{"formula": "Ca₂STe", "sg": "R-3m", "xc": "PET-OMAD-S (machine-learned potential)", "remark": "without LO-TO splitting", "highest phonon wavenumber at q = 0 (without LO–TO splitting) [cm-1]": 243}
{"formula": "CsCa₂NaCl₆", "sg": "R3", "xc": "DFT (r2SCAN)", "remark": "without LO-TO splitting", "highest phonon wavenumber at q = 0 (without LO–TO splitting) [cm-1]": 265}
{"formula": "LaPdCu4", "sg": "Cmmm", "xc": "MACE-MPA-0 (machine-learned potential)", "remark": "without LO-TO splitting", "highest phonon wavenumber at q = 0 (without LO–TO splitting) [cm-1]": 231}
{"formula": "SnZn4Se5", "sg": "Imm2", "case": "+1% biaxial strain in the (001) plane, other dimensions held", "xc": "DFT (r2SCAN)", "remark": "without LO-TO splitting", "highest phonon wavenumber at q = 0 (without LO–TO splitting) [cm-1]": 217}
{"formula": "LaPdSi", "sg": "P-6m2", "case": "+1.2% uniaxial strain along [1-100]", "xc": "hybrid DFT (HSE06)", "remark": "without LO-TO splitting", "highest phonon wavenumber at q = 0 (without LO–TO splitting) [cm-1]": 296}
{"formula": "Al₂Ga₃InP₆", "sg": "Pmm2", "xc": "GFN1-xTB (tight binding)", "remark": "without LO-TO splitting", "highest phonon wavenumber at q = 0 (without LO–TO splitting) [cm-1]": 400}
{"formula": "IrMgSb", "sg": "F-43m", "xc": "DFT-LDA", "remark": "without LO-TO splitting", "highest phonon wavenumber at q = 0 (without LO–TO splitting) [cm-1]": 264}
{"formula": "Li₄NaNBr₂", "sg": "R-3m", "xc": "hybrid DFT (HSE06)", "remark": "without LO-TO splitting", "highest phonon wavenumber at q = 0 (without LO–TO splitting) [cm-1]": 691}
{"formula": "Al₂GaPSb₂", "sg": "P3m1", "xc": "PET-OMAD-S (machine-learned potential)", "remark": "without LO-TO splitting", "highest phonon wavenumber at q = 0 (without LO–TO splitting) [cm-1]": 405}
{"formula": "AgPtCa₆", "sg": "Amm2", "xc": "rev-vdW-DF2", "remark": "without LO-TO splitting", "highest phonon wavenumber at q = 0 (without LO–TO splitting) [cm-1]": 194}
{"formula": "CaLi₂I₄", "sg": "C2/m", "xc": "hybrid DFT (HSE06)", "remark": "without LO-TO splitting", "highest phonon wavenumber at q = 0 (without LO–TO splitting) [cm-1]": 306}
{"formula": "AlGa₃Sb₄", "sg": "Amm2", "case": "+2.4% [001] uniaxial strain", "xc": "DFT (r2SCAN)", "remark": "without LO-TO splitting", "highest phonon wavenumber at q = 0 (without LO–TO splitting) [cm-1]": 322}
{"formula": "orthorhombic lanthanum indium oxide", "sg": "Pnma", "case": "-1.5% [100] uniaxial strain", "xc": "DFT (PBEsol)", "remark": "without LO-TO splitting", "highest phonon wavenumber at q = 0 (without LO–TO splitting) [cm-1]": 598}
{"formula": "BiSb3Se2Te4", "sg": "R3m", "xc": "rVV10", "remark": "without LO-TO splitting", "highest phonon wavenumber at q = 0 (without LO–TO splitting) [cm-1]": 167}
{"formula": "PtScAs", "sg": "F-43m", "xc": "DFT-LDA", "remark": "without LO-TO splitting", "highest phonon wavenumber at q = 0 (without LO–TO splitting) [cm-1]": 250}
{"formula": "Ca₂SrSSe₂", "sg": "Immm", "case": "biaxially strained by -2.4% in the (001) plane", "xc": "hybrid DFT (HSE06)", "remark": "without LO-TO splitting", "highest phonon wavenumber at q = 0 (without LO–TO splitting) [cm-1]": 251}
{"formula": "AlW₂C", "sg": "P6₃/mmc", "case": "(10-10) biaxial strain, ε∥ = -2.25%, ε⊥ = 0", "xc": "DFT (PBEsol)", "remark": "without LO-TO splitting", "highest phonon wavenumber at q = 0 (without LO–TO splitting) [cm-1]": 746}
{"formula": "SnNi₅", "sg": "C2/m", "xc": "DFT (PBEsol)", "remark": "without LO-TO splitting", "highest phonon wavenumber at q = 0 (without LO–TO splitting) [cm-1]": 290}
{"formula": "HgCd₄S₃Te₂", "sg": "R3m", "case": "+6.75% [11-20]/[1-100] shear strain", "xc": "DFT (PBEsol)", "remark": "doubtful: differences from other cells or methods may come from unequal k-meshes, smearings or other settings; without LO-TO splitting", "highest phonon wavenumber at q = 0 (without LO–TO splitting) [cm-1]": 285}
{"formula": "L12 titanium trialuminide", "sg": "Pm-3m", "case": "+0.5% [110] uniaxial strain", "xc": "hybrid DFT (HSE06)", "remark": "without LO-TO splitting", "highest phonon wavenumber at q = 0 (without LO–TO splitting) [cm-1]": 353}
{"formula": "monoclinic NO2", "sg": "P21/c", "case": "at 4 GPa", "observed": "NO2 (Im-3) at ambient pressure: highest zone-centre phonon = 1724 cm⁻¹ (Raman)", "xc": "r2SCAN+D3(BJ)", "remark": "without LO-TO splitting", "highest phonon wavenumber at q = 0 (without LO–TO splitting) [cm-1]": 1814}
{"formula": "ZnV₄C₂S", "sg": "P-6m2", "xc": "SevenNet-0 (machine-learned potential)", "remark": "without LO-TO splitting", "highest phonon wavenumber at q = 0 (without LO–TO splitting) [cm-1]": 520}
{"formula": "CuPtW", "sg": "P4/nmm", "case": "biaxially strained by +1% in the (110) plane", "xc": "MACE-MPA-0 (machine-learned potential)", "remark": "without LO-TO splitting", "highest phonon wavenumber at q = 0 (without LO–TO splitting) [cm-1]": 200}
{"formula": "SnGaO₃", "sg": "P-31m", "xc": "DFT (r2SCAN)", "remark": "without LO-TO splitting", "highest phonon wavenumber at q = 0 (without LO–TO splitting) [cm-1]": 684}